DFT results

With BLYP, we obtain for FePS3 (C2/m) (remark: it relaxed far from the starting structure) an enthalpy of formation of -0.24 eV per atom.

With AM05, we obtain for fcc Ir (Fm-3m) a lattice constant a of 3.819 Å. When it is measured, a = 3.84 Å (fcc, 298 K).

With RPBE, we obtain for hexagonal rhenium diboride a mean atomic volume of 9.3 A^3/atom. When it is measured, the volume is 9.08 Å³/atom (diffraction).

With DD-r²SCANH with spin-orbit coupling, we obtain for InAlP2 (I-42d) (on the r2SCAN structure) a computed Eg^dir of 2.54 eV. When Al0.5In0.5P (alloy, F-43m) is measured, the smallest direct gap is 2.61 eV (film, 6e+17 carriers per cm³, p-type cladding layer in laser structure, photoreflectance).

Calculations on Cu3Au-type ScPt3 with BEEF-vdW yield an enthalpy of formation of -1.03 eV per atom. Measurements on ScPt3 (Pm-3m) find a formation enthalpy of -380 kJ/mol.

With BLYP, we obtain for CsCl-type cesium iodide a sound velocity, longitudinal of 1.81 km/s, a vT of 0.959 km/s and a Debye temperature (ΘD) of 78.8 K. Experimentally, it has a longitudinal speed of sound of 2.225 km/s (CsCl type, 286 K, Hill average of single-crystal elastic constants, ultrasonic pulse), a transverse speed of sound of 1.276 km/s (CsCl type, 286 K, Hill average of single-crystal elastic constants, ultrasonic pulse) and a Debye temperature of 101 K (CsCl type, 298 K, diffraction, X-ray Debye-Waller factors).

With DFT-LDA, we obtain for BaSnS2 (P21/c) an enthalpy of formation of -1.37 eV per atom.

Calculations on Sc3CrO6 (R-3) with rev-vdW-DF2 yield a net spin moment of 0.30 Bohr magnetons per atom.

With DFT (PBEsol), we obtain for trichromium silicide (Pm-3n) an enthalpy of formation of -0.40 eV per atom. Experiment gives Cr3Si (Pm-3n) a formation enthalpy of -30 kcal/mol (298 K).

Calculations on tantalum(V) nitride (Cmcm) with r²SCAN+D4 yield a mean atomic volume of 12.7 A^3/atom. Experiment gives Ta3N5 (Cmcm) a volume of 12.73 Å³/atom (diffraction).

With DFT (PBEsol), we obtain for rock-salt NaCl (Fm-3m) a mean atomic volume of 22.0 A^3/atom. In the lab, NaCl (Fm-3m) shows a volume of 21.99 Å³/atom (293 K, diffraction).

With r²SCAN+U with independent particles and HSE06's gap, where absorption reaches 1 per μm, we obtain for spinel zinc cobaltite (on the r2SCAN+U structure) (remark: by direct transitions alone, 0.12 eV above the indirect gap) a computed Eg^opt of 4.07 eV. In the lab, ZnCo2O4 (Fd-3m) shows a band gap of 1.3 eV (film, x-ray photoemission and absorption with optical spectroscopy).

With MS2, we obtain for tetragonal lanthanum oxychloride (P4/nmm) an enthalpy of formation of -3.32 eV per atom. In experiments on it, the formation enthalpy is -1014 kJ/mol (powder, average of published experimental values).

Calculations on ErBiW2O9 (Pnma) (on the r2SCAN structure) with DD-RSH-CAM (remark: 4f levels left out) yield a computed VBM–CBM gap of 5.16 eV.

Calculations on silver iodide (F-43m) with r²SCAN+D4 yield a lattice constant a of 6.539 Å. Experiment gives AgI (F-43m) a = 6.504 Å (miersite, zincblende).

Calculations on tellurium-I with B3LYP (remark: it relaxed far from the starting structure) yield a computed Eg^dir of 2.32 eV. As measured, it has a band gap of 0.33 eV.